Computed values

## C15 ScNi2, at p = 10 GPa
AM05 results
average volume per atom: 12 Å3/atom
experiment: ScNi2 (Fd-3m) at ambient pressure: volume = 13.84 Å³/atom (diffraction)

## rhombohedral BiFeO3 (space group R3c), -1% biaxial strain in the (11-20) plane
r2SCAN results
average volume per atom: 12 Å3/atom
experiment: unstrained BiFeO3 (R3c): volume = 12.47 Å³/atom (295 K, diffraction)

## magnesium aluminum oxide MgAl2O4 (space group #160)
HSEsol results
average volume per atom: 9 Å3/atom
experiment: MgAl2O4 (Fd-3m): volume = 9.45 Å³/atom (diffraction)

## Bi2SO6 (space group #64)
PBEsol results
average volume per atom: 12 Å3/atom